Compound; Space group; Method; Atomic volume [A^3/atom]; experiment
CrVO4; Cc; r2SCAN+rVV10; 9.8; CrVO4 (Cmcm): volume = 11.38 Å³/atom (diffraction)
SmSbTe; P4/nmm; GGA-PBEsol; 28.0; -
CuCo2S4; Fd-3m; GGA-PBE; 15.2; volume = 15.14 Å³/atom (diffraction)
KMgHg6; P4/mmm; r²SCAN; 27.8; -